Simulation summary

Q: What does r²SCAN give for monoclinic LiNbIr8 (Cm, monoclinic)?
A: The density is 19.07 g/cm^3, the energy relative to competing phases is 67 meV atom⁻¹, the crystal binding energy relative to isolated atoms is 6.79 eV/atom and the total density of states (TDOS) at EF is 0.71 per eV per atom.

Q: What does r²SCAN give for a (11-20)-oriented surface of rhombohedral Rb3Mo2N5 (R-3c, rhombohedral) (remark: may be polar)?
A: The surface formation energy is 0.78 J/m².

Task: estimate the perturbation theory (r²SCAN) result for tetragonal Cs2PdI2Cl4 (I4/mmm, tetragonal).
Answer: high-frequency dielectric constant ε∞ used in the AMSET calculation 7.6

Q: What does r²SCAN give for hexagonal Ti2SiN (P6_3/mmc, hexagonal)?
A: The mean atomic volume is 12.2 Å³/atom.

Task: estimate the r²SCAN+U result for orthorhombic CuGeO3.
Answer: mean atomic volume 12.1 Å³/atom
When it is measured, the volume is 11.95 Å³/atom (diffraction).

Task: estimate the a learned potential, quasi-harmonic to first order, on a structure that the potential relaxed and DFT didn't result for tetragonal Re2Os2Al3 (I4/mmm, tetragonal).
Answer: direction-averaged linear CTE at 300 K (MLIP) 7.0 ppm/K, linear thermal expansivity α averaged over 300–1000 K with a machine-learned force field 7.6 ppm/K, Grüneisen parameter γ at 300 K (MLIP) 1.88, thermal pressure coefficient αK_T at 300 K (MLIP) 4.98 MPa/K, αa(300 K) from a machine-learned interatomic potential 7.2 ppm/K and coefficient of thermal expansion in the b direction at 300 K calculated with a machine learning interatomic potential 7.2 ppm/K

Q: What does r²SCAN give for orthorhombic Y5Ga2Pb11 (Cmmm, orthorhombic) (nonmagnetic calculation)?
A: The density is 9.61 g/cm^3, the crystal binding energy relative to isolated atoms is 3.57 eV/atom and the total density of states (TDOS) at EF is 0.494 per eV per atom.

Q: What does r²SCAN give for 1T-SnSe2 (P-3m1) (temperature: 300, carriers: holes, doping: 20)?
A: The mobility with 10²⁰ holes per cm³ at 300 K by AMSET is 20 cm²/(V s), the conductivity with 10²⁰ holes per cm³ at 300 K by AMSET is 316 S/cm, the peak thermoelectric power factor (PF) for holes along the most favorable axis calculated with AMSET at 300 K is 26.4 μW/(cm K²), the p-type power factor anisotropy at 300 K (AMSET, best-axis peak over worst-axis value at the same doping) is 3.1 and the maximum p-type thermoelectric figure of merit at 300 K (assumed κL) is 0.35.